Simulation summary

GFN1-xTB (tight binding) gives HfSi₄C₅ [I4̄m2] (remark: doubtful: the cell is unstable against strain in DFT) a modulus of rigidity (Hill average) of 58.11 GPa, an E_Hill of 156.8 GPa, a C11 of 351.5 GPa, a C12 of 58.72 GPa, a C13 of 122.4 GPa and a C33 of 256.2 GPa.
MEAM (force field) gives L12 MnNi3 [Pm-3m] a modulus of rigidity (Hill average) of 71.22 GPa, an E_Hill of 188.2 GPa, a C11 of 238.4 GPa, a C12 of 143.4 GPa, a C44 of 93.45 GPa and a Poisson's ratio (Hill) of 0.321.
SevenNet-l3i5+D3(BJ) (machine-learned potential) predicts that Mg₂In₂O₅ [C2/m] has a modulus of rigidity (Hill average) of 59.90 GPa, an E_Hill of 154.2 GPa, a Poisson's ratio (Hill) of 0.287, a longitudinal sound velocity vl (polycrystalline) of 6.029 km s⁻¹, a transverse wave speed cT in a polycrystalline solid of 3.296 km s⁻¹ and an elastic-constant Debye temperature TD of 478.1 K.
PET-OMat-S (machine-learned potential) gives Sn4SSe2Te [Cm] a modulus of rigidity (Hill average) of 12.51 GPa, an E_Hill of 32.86 GPa, a Poisson's ratio (Hill) of 0.313, a longitudinal sound velocity vl (polycrystalline) of 2.831 km s⁻¹, a transverse wave speed cT in a polycrystalline solid of 1.476 km s⁻¹ and an elastic-constant Debye temperature TD of 160.7 K.
PBEsol predicts that chalcopyrite CdSnAs2 [I-42d] has a modulus of rigidity (Hill average) of 23.80 GPa, an E_Hill of 62.38 GPa, a C11 of 75.33 GPa, a C12 of 44.94 GPa, a C13 of 44.79 GPa and a C33 of 74.25 GPa. In the lab, it shows a Young's modulus of 75.3 GPa.
RPBE+D3 gives InSb (remark: doubtful) a modulus of rigidity (Hill average) of 19.24 GPa, an E_Hill of 49.65 GPa, a C11 of 55.99 GPa, a C12 of 31.15 GPa, a C44 of 25.81 GPa and a Poisson's ratio (Hill) of 0.290. In experiments on InSb (F-43m), the shear modulus is 22.1 GPa (isotropic average of measured elastic constants), the Young's modulus is 61.9 GPa (zincblende, isotropic polycrystal average), the C11 is 67.2 GPa (zincblende, 298 K), the C12 is 36.5 GPa (cubic), the C44 is 30.2 GPa (ZnS type, single crystal, adiabatic) and the Poisson's ratio is 0.27 (sphalerite).
MACE-MPA-0 (machine-learned potential) predicts that Mg₆CdZnS₈ [Cmmm] has a modulus of rigidity (Hill average) of 42.03 GPa, an E_Hill of 105.4 GPa, a Poisson's ratio (Hill) of 0.254, a longitudinal sound velocity vl (polycrystalline) of 6.179 km s⁻¹, a transverse wave speed cT in a polycrystalline solid of 3.547 km s⁻¹ and an elastic-constant Debye temperature TD of 447.4 K.
PET-OMAD-S (machine-learned potential) predicts that Al₂AsSb [R3m] has a modulus of rigidity (Hill average) of 31.26 GPa, an E_Hill of 79.21 GPa, a C11 of 102.3 GPa, a C12 of 33.62 GPa, a C13 of 31.58 GPa and a C33 of 112.2 GPa.
MACE-MPA-0 (machine-learned potential) predicts that Sr₂HfZrO₆ [P4/m] has a modulus of rigidity (Hill average) of 92.63 GPa, an E_Hill of 230.3 GPa, a C11 of 238.4 GPa, a C12 of 86.85 GPa, a C13 of 92.97 GPa and a C33 of 341.0 GPa.
PBEsol gives W2MoSi6 [C222] (remark: doubtful) a modulus of rigidity (Hill average) of 159.0 GPa, an E_Hill of 387.8 GPa, a Poisson's ratio (Hill) of 0.220, a longitudinal sound velocity vl (polycrystalline) of 7.104 km s⁻¹, a transverse wave speed cT in a polycrystalline solid of 4.257 km s⁻¹ and an elastic-constant Debye temperature TD of 591.9 K.
SevenNet-l3i5 (machine-learned potential) gives TaNb₃As₂Bi₂ [Pmm2] (remark: doubtful: it relaxed to a cell whose proportions differ from the given one's by over 8%) a modulus of rigidity (Hill average) of 30.98 GPa, an E_Hill of 86.81 GPa, a Poisson's ratio (Hill) of 0.401, a longitudinal sound velocity vl (polycrystalline) of 4.255 km s⁻¹, a transverse wave speed cT in a polycrystalline solid of 1.730 km s⁻¹ and an elastic-constant Debye temperature TD of 212.7 K.
MACE-MPA-0 (machine-learned potential) gives GaNbO4 [I-4m2] a modulus of rigidity (Hill average) of 46.65 GPa, an E_Hill of 127.9 GPa, a C11 of 261.1 GPa, a C12 of 140.1 GPa, a C13 of 128.2 GPa and a C33 of 193.7 GPa.